Computed values

According to HSE06, Nb₂CuC (R3̄m) (remark: without LO-TO splitting) has a highest optical phonon frequency at Γ of 662 cm^-1.
At the PET-OMat-S (machine-learned potential) level, ZnMoO4 (P2/c) (-4.5% biaxial strain in the (100) plane) (remark: without LO-TO splitting) shows a highest optical phonon frequency at Γ of 813 cm^-1. Experiment gives unstrained ZnMoO4 (P2/c) a highest zone-centre phonon of 878 cm⁻¹ (powder, FT-Raman).
According to r2SCAN, Ga₂BAs₂Sb (Imm2) (remark: without LO-TO splitting) has a highest optical phonon frequency at Γ of 589 cm^-1.
At the PBEsol level, KLiZnTe₂ (I4̄m2) (remark: without LO-TO splitting) shows a highest optical phonon frequency at Γ of 344 cm^-1.
According to PBEsol, WTaGeSi3 (Cm) (remark: without LO-TO splitting) has a highest optical phonon frequency at Γ of 390 cm^-1.
At the PBEsol level, Li₂CdI₄ (P4̄2m) (+2.4% (001) biaxial strain) (remark: without LO-TO splitting) shows a highest optical phonon frequency at Γ of 305 cm^-1.
At the PBEsol level, YAu₂Si₂ (I4/mmm) (remark: without LO-TO splitting) shows a highest optical phonon frequency at Γ of 490 cm^-1.
According to PBEsol, NbMoRuPt (Pmmm) (remark: without LO-TO splitting) has a highest optical phonon frequency at Γ of 234 cm^-1.
At the MACE-MPA-0 (machine-learned potential) level, TiCrNiAl (F4̄3m) (-1.2% uniaxial strain parallel to [001]) (remark: without LO-TO splitting) shows a highest optical phonon frequency at Γ of 309 cm^-1.
According to r2SCAN, Lu₄PAsBiSb (P2/m) (remark: without LO-TO splitting) has a highest optical phonon frequency at Γ of 261 cm^-1.
According to HSE06, AgCuZnSiTe4 (I-4) (remark: without LO-TO splitting) has a highest optical phonon frequency at Γ of 357 cm^-1.
At the PBEsol level, InGa₄P₃As₂ (R3m) (uniaxial ε_[112̄0] = +1.5%, ε⊥ = 0) (remark: without LO-TO splitting) shows a highest optical phonon frequency at Γ of 368 cm^-1.
According to PET-OMAD-S (machine-learned potential), SrZrN₂ (R3̄m) (remark: without LO-TO splitting) has a highest optical phonon frequency at Γ of 589 cm^-1.
According to MACE-MPA-0 (machine-learned potential), SrCaHf2O6 (Imm2) (remark: without LO-TO splitting) has a highest optical phonon frequency at Γ of 776 cm^-1.
According to PBEsol, CuMoO4-III (P-1) (-4.5% biaxial strain in the (010) plane) (remark: not the ground state; doubtful; without LO-TO splitting) has a highest optical phonon frequency at Γ of 857 cm^-1.
According to rVV10, hexagonal GeSb₄Te₇ (P3̄m1) (uniaxial ε_[112̄0] = +1.5%, ε⊥ = 0) (remark: without LO-TO splitting) has a highest optical phonon frequency at Γ of 156 cm^-1.